Computed values

Compound  Space group  System  Method  Remark  Result  experiment
CuNi3In4  Im-3m, cubic  -  r2SCAN  -  theoretical density 9.413 g/cm³; mean nearest-neighbour distance 2.715 Å; unit-cell parameter a 6.271 Å; mean Cu-site bond distance (CN = 8) 2.715 Å  -
RbNaCdSnS4  I-4, tetragonal  -  MS0  -  computed E_g^dir 2.529 eV  -
FeAsS  P21/c, monoclinic  -  PBEsol  -  Voigt–Reuss–Hill shear modulus 130.3 GPa; polycrystalline Young's modulus (Hill) 309.4 GPa; isotropic Poisson ratio (VRH) 0.187; longitudinal wave velocity of the polycrystalline aggregate 7.223 km s⁻¹; polycrystalline transverse sound velocity 4.480 km s⁻¹  -
BaZn3Ga  I4mm, tetragonal  -  PET-OMat-S (machine-learned potential)  -  formation energy from the elements -0.3 eV/atom  -
CdGaAlSSe3  P1, triclinic  -  TM  -  volume 24 Å3/atom  -
GaGe2Bi  I-42d  -  PBEsol  -  elastic constant C33 78.29 GPa; elastic constant C44 32.66 GPa; isotropic Poisson ratio (VRH) 0.282; longitudinal wave velocity of the polycrystalline aggregate 3.659 km s⁻¹; polycrystalline transverse sound velocity 2.017 km s⁻¹; Debye temperature (elastic) 222.3 K  -
RbBrCl2  R-3m, rhombohedral  -  r2SCAN  -  volume 31 Å3/atom  -
ordered AlAs0.75Sb0.25  Pmm2, orthorhombic  -  PBEsol  -  formation energy from the elements -0.3 eV/atom  -
Co3N  P-6m2, hexagonal  -  PET-OMat-S (machine-learned potential)  -  formation energy from the elements 0.1 eV/atom  Co3N (P6322): formation enthalpy 8.4 kJ/mol, or 0.0218 eV/atom (298 K)
Ca2LaAlO  P4/mmm  -  AM05  -  volume 23 Å3/atom  -
NaPdPS4  I4/mcm  -  PBEsol  -  relative permittivity ε_r (electronic contribution, averaged over directions) 5.864; direction-averaged n(0) 2.421  -
hexagonal ZnTe  P63mc, hexagonal  at 0.5 GPa  r2SCAN  -  ΔV/V -0.988 %  -
ordered Sc0.25Ga0.25Al0.5N  P3m1, trigonal  at 6 GPa  PBEsol  without LO-TO splitting  ω_max(Γ) 785 cm^-1  -
TiS  Cmcm, orthorhombic  -  MACE-MPA-0 (machine-learned potential)  -  volume 15 Å3/atom  TiS (R-3m): volume 14.86 Å³/atom (diffraction)
Li2InAlS2Se2  C2  -  PET-OMat-S (machine-learned potential)  -  Voigt–Reuss–Hill shear modulus 18.24 GPa; polycrystalline Young's modulus (Hill) 46.98 GPa; isotropic Poisson ratio (VRH) 0.288; longitudinal wave velocity of the polycrystalline aggregate 4.275 km s⁻¹; polycrystalline transverse sound velocity 2.334 km s⁻¹; Debye temperature (elastic) 270.9 K  -
YMgB4  P6/mmm, hexagonal  1/1 superlattice  PBEsol  -  bulk modulus B 151 GPa  -